Computed values

| Formula | Symmetry | Theory | Remark | Highest Γ-point phonon frequency [1/cm] | measured |
|---|---|---|---|---|---|
| Zn4SnSe5 | I4/mmm | MACE-MPA-0 (machine-learned potential) | without LO-TO splitting | 172 | - |
| t-ZrO2 | - | r²SCAN | without LO-TO splitting | 647 | highest zone-centre phonon 648 cm⁻¹ (tetragonal, powder, Raman spectroscopy) |